Calculated properties

full-Heusler Ru₂VGe; OFR2; net magnetic moment μ: 0.25 μ_B/atom
Heusler Rh₂MnGe; HSE06+D3; net magnetic moment μ: 1.26 μ_B/atom; vs experimental value: saturation moment per atom 1.07 μB (L2_1)
PdCrO2 in R-3m; r²SCANh (remark: in its own antiferromagnetic order); net magnetic moment μ: 0.00 μ_B/atom
calcite-type vanadium borate; AM05; net magnetic moment μ: 0.40 μ_B/atom; vs experimental value: saturation moment per atom 0.362 μB (single crystal, static magnetisation)
La₃S₄ in I4̄3d; vdW-DF-cx; net magnetic moment μ: 0.00 μ_B/atom
A15 niobium-tin in Pm3̄n; r²SCAN+D4; net magnetic moment μ: 0.13 μ_B/atom
wolframite-type iron tungstate; r²SCAN+rVV10 (remark: in its own antiferromagnetic order); net magnetic moment μ: 0.00 μ_B/atom
beta-pyrochlore CsOs₂O₆; SCAN (remark: in its own antiferromagnetic order); net magnetic moment μ: 0.00 μ_B/atom